crystal; space group; case; functional; remark; result; experimental value
monoclinic Fe7Ti3O15 (010); Cc, #9; -; r2SCAN+U; -; E_ads(CO) on a metal or metalloid ion -0.70 eV; -
beta-MoB; Cmcm; (010) surface; the study of adsorption in HSE06 (starting from r2SCAN's structures); -; HSE06 adsorption energy of CO -1.68 eV; -
FeSiB; C2/m; (11-1) surface; DFT-r2SCAN; -; E_surf 1.80 J m-2; -
monoclinic CdBe2Te3; Cc, #9; -; r2SCAN+rVV10; -; "ρ_calc 5.48 g/cm³; decomposition energy ΔEd (compound minus competing phases) 30 meV/atom; crystal binding energy relative to isolated atoms 3.22 eV atom⁻¹"; -
orthorhombic TiNb2N4; Cmcm, #63; -; DFT-r2SCAN; -; volume 10.6 A^3/atom; -
hexagonal Sc2In (11-20); P63/mmc, #194; -; DFT-r2SCAN; -; E_surf 1.15 J m-2; -
rhombohedral PdTe (palladium monotelluride); R-3m, #166; -; r2SCAN+rVV10; -; volume 22.6 A^3/atom; PdTe (P63/mmc): volume = 21.17 Å³/atom (diffraction)
rhombohedral PrMg2Ni9; R-3m, #166; -; DFT-r2SCAN; 4f moments left out; "maximum local magnetic moment 0.45 μB; Js 0.24 T; magnitude of the spin polarisation P at the Fermi energy 51 %; ferromagnetic stabilization energy relative to the lowest competing magnetic order 13 meV per magnetic atom"; -
orthorhombic SrAuIn (210); Pnma, #62; -; DFT-r2SCAN; -; WF 3.11 eV; -
Mn2Sn3O8; P63mc; -; r2SCAN+U; -; "ρ_calc 5.92 g/cm³; decomposition energy ΔEd (compound minus competing phases) 52 meV/atom"; -
orthorhombic Cu2SiSeS2; Cmc21, #36; -; DFT-r2SCAN; -; ΔHf -0.48 eV atom⁻¹; -
monoclinic ordered Ba0.875Ca0.125O2 (11-1); Cm, #8; -; DFT-r2SCAN; -; E_surf 0.49 J m-2; -
orthorhombic Zr4AlC2 (130); Cmcm, #63; -; DFT-PBEsol; -; E_surf 1.90 J m-2; -
tetragonal CuAuInAlTe4; I-4, #82; -; HSE06+D3; -; "theoretical minimum vertical gap between the valence and conduction bands 1.27 eV; theoretical electronic band gap Eg with SOC included 1.06 eV; ρ_calc 6.59 g/cm³; decomposition energy ΔEd (compound minus competing phases) 15 meV/atom"; -
ZrSi2-type titanium digermanide; -; -; DFT-r2SCAN; -; ΔHf -0.40 eV atom⁻¹; -
RhI3; C2/m; -; a fit to the RPA's screening (on r2SCAN's bands); -; reciprocal screening length 1.20 Å⁻¹; -
AlC3NS2Cl5; P-1; B on C's site; the study of a defect (r2SCAN+rVV10, against HSE06's band edges); -; defect formation enthalpy at mid-gap EF under the growth conditions most favourable to the defect 2.06 eV; -
Zr5C4; R-3m; dilute P solute; DFT-r2SCAN; -; "dissolution energy of phosphorus -2.12 eV; solution energy of P referenced to its chemical potential at saturation 1.21 eV; volume change per P solute atom 8.3 Å^3"; -
cubic PtZnGe (111); F-43m, #216; -; DFT-r2SCAN; on the Ge side of (111), next to Ge and Pt; "r2SCAN activation energy for dissociation of adsorbed O2 0.277 eV; r2SCAN saddle-point energy for O2 dissociation -0.44 eV; EFS(O2 dissociation, adjacent fragments, r²SCAN) -2.53 eV"; -
tetragonal HfCuSi; I4/mmm, #139; -; DFT-r2SCAN; -; magnetic moment per atom 0.00 Bohr magnetons per atom; -
hexagonal LaCuSn; P63/mmc, #194; -; DFT (LDA); -; magnetic moment per atom 0.00 Bohr magnetons per atom; -
cubic Ca3AlN; Pm-3m, #221; -; DFT-r2SCAN; -; formation energy of the most stable exchange antisite pair 0.28 eV; -
RuSi15N32; R-3; -; DFT-r2SCAN; -; "maximum local magnetic moment 1.10 μB; Js 0.00 T; ferromagnetic stabilization energy relative to the lowest competing magnetic order -2 meV per magnetic atom"; -
tetragonal SrAg9Zn2 (301); I41/amd, #141; -; DFT-PBEsol; -; E_surf 1.01 J m-2; -